Q: What does PBE give for tetragonal iron hemiboride (Fe2B) (space group I4/mcm)?
A: The DOS near EF (about ±0.2 eV) is 0.663 states/eV per atom, the spin polarization around the Fermi energy is -23.82 % and the largest on-site spin moment is 2.143 μ_B.
In the lab, it shows an ordered moment of 1.9 μB (tetragonal CuAl2-type, for Fe).

Task: estimate the r2SCAN result for triclinic CdVAsO6 (space group P-1).
Answer: calculated minimum direct energy gap 1.767 eV

Q: What does SevenNet-l3i5 (machine-learned potential) give for SiSn (space group P63mc)?
A: The energy per atom referenced to the R-3m structure is -7.60 meV atom⁻¹.

Q: What does PBE+D3(BJ) give for monoclinic BiSeS (space group C2/m)?
A: The directionally averaged hole effective mass (harmonic mean) is 0.469 m_e.

Task: estimate the r2SCAN result for Al2AsSb (space group P3m1) (+1% uniaxial strain along [0001]).
Answer: effective mass of electrons 0.12 m_e

Q: What does HSE06@PBE give for CdZn5SeTe5 (space group P3m1) (+2.4% biaxial strain in the (11-20) plane)?
A: The calculated VBM–CBM gap is 1.0 eV.

Q: What does PET-OMat-S (machine-learned potential) give for perovskite yttrium orthochromite (biaxial ε∥ = -1.5%, (001) plane) (remark: not the ground state)?
A: The E_strained − E_unstrained is 5.205 meV atom⁻¹ and the half-trace of the in-plane stress tensor (compression negative) is -4.974 GPa.

Task: estimate the PBE+D3(BJ) result for trigonal ordered GaTe0.5Se0.5 (space group P3m1) (biaxial ε∥ = +1.2%, (0001) plane).
Answer: average volume per atom 28 A^3/atom

Task: estimate the SevenNet-0 (machine-learned potential) result for monoclinic InGaAlN3 (space group Cm) (+1% uniaxial deformation along [100]).
Answer: average volume per atom 13 A^3/atom

Q: What does HSE06@PBE give for monoclinic ordered CdS0.5Se0.25Te0.25 (space group Cm) (biaxial ε∥ = -2%, (001) plane)?
A: The calculated VBM–CBM gap is 1.1 eV.

Task: estimate the PBE result for monoclinic ordered Ga0.4Al0.6Sb (space group Cm) (biaxial ε∥ = -4.5%, (001) plane).
Answer: directionally averaged hole effective mass (harmonic mean) 0.121 m_e, E_strained − E_unstrained 37.24 meV atom⁻¹ and half-trace of the in-plane stress tensor (compression negative) -4.554 GPa

Task: estimate the r2SCAN result for HfV3O8 (space group C2/m) (remark: doubtful: it includes the strain energy of another functional's geometry).
Answer: heat of formation -2.9 eV/atom

Task: estimate the PBEsol result for tetragonal ordered ZnS0.8Se0.2 (space group I-4m2).
Answer: calculated VBM–CBM gap 1.8 eV

Task: estimate the PBEsol result for a two-dimensional (2D) nanosheet of Bi3SbTe6 (in-plane εxx = εyy = +3.2%).
Answer: ionization potential 5.4 eV

Q: What does PBEsol give for monoclinic ordered InGa0.5Al0.5O3 (space group Cm) (strained +4.5% in shear between [100] and [010])?
A: The average nearest-neighbor distance ⟨dNN⟩ is 1.935 Å, the shortest O–neighbor distance in the first coordination shell is 1.857 Å and the longest center-to-vertex distance in the O coordination polyhedron is 2.373 Å.

Q: What does LAK give for monoclinic PtPdNi2Si4 (space group Pm) (biaxial ε∥ = -2%, (010) plane)?
A: The DOS near EF (about ±0.2 eV) is 0.278 states/eV per atom.

Task: estimate the PBEsol result for W3Mo5N8 (space group Cm) (-1% biaxial strain in the (001) plane).
Answer: average volume per atom 10 A^3/atom

Task: estimate the PBEsol result for Mg4SnSiO8 (space group P3m1).
Answer: unit-cell edge length a 6.024 Å, lattice constant c 5.025 Å, mass per unit volume 3.912 g cm⁻³, average nearest-neighbor distance ⟨dNN⟩ 1.863 Å, shortest Si–neighbor distance in the first coordination shell 1.653 Å and longest center-to-vertex distance in the Si coordination polyhedron 1.665 Å

Task: estimate the LDA result for orthorhombic AlBN2 (space group Pmmn).
Answer: calculated VBM–CBM gap 3.3 eV

Task: estimate the PBEsol result for a two-dimensional (2D) nanosheet of ordered WS1.5Se0.5 (in-plane εxx = εyy = +4%) (remark: doubtful).
Answer: EA 4.6 eV

Task: estimate the r2SCAN result for triclinic ordered Sb2Se0.5Te2.5 (space group P1) (biaxial ε∥ = +0.5%, (010) plane).
Answer: calculated VBM–CBM gap 0.3 eV

Task: estimate the PBE result for Pb2ZrSnO6 (space group Pmm2) (+1.5% uniaxial strain along [100], other dimensions held) (remark: doubtful).
Answer: directionally averaged hole effective mass (harmonic mean) 1.742 m_e

Q: What does PBE give for monoclinic TiPt2CoSi4 (space group Pm) (uniaxially strained by +1.5% along [010], zero transverse strain)?
A: The DOS near EF (about ±0.2 eV) is 0.381 states/eV per atom, the E_strained − E_unstrained is 1.937 meV atom⁻¹ and the uniaxial normal stress (compression negative) is 3.070 GPa.

Q: What does r2SCAN+D3(BJ) give for gamma-GaSe (space group R3m)?
A: The calculated VBM–CBM gap is 1.4 eV.
In the lab, it shows a band gap of 2.1 eV (Photoluminescence).